First-principles data

| crystal | space group | system | observed | functional | remark | result |
|---|---|---|---|---|---|---|
| B2 CoAl | Pm-3m | under 10 GPa pressure | - | r2SCAN meta-GGA | doubtful | average electron speed at the Fermi level 3.168 10⁵ m/s |
| Ni3 Sn4 | C2/m | - | volume = 17.86 Å³/atom (diffraction) | SevenNet-0 (machine-learned potential) | - | average volume per atom 18 Å3/atom |
| TaCu | P4/nmm | - | - | MS2 | - | DOS within ~0.2 eV of E_F 0.894 states/eV per atom; average electron speed at the Fermi level 3.209 10⁵ m/s |
| Nb1 Se4 Tl3 | I-43m | - | - | revPBE | - | electron effective mass m* 1.28 mₑ |